r²SCAN predicts that Ca3Al2N4 in C2/c has a volume per atom of 13.2 Å3/atom. Experimentally, it has a volume of 13.42 Å³/atom (293 K, diffraction).

r2SCAN+rVV10 gives BiIO2Sr in Cmcm a volume per atom of 22.7 Å3/atom. Experimentally, it has a volume of 22.80 Å³/atom (diffraction).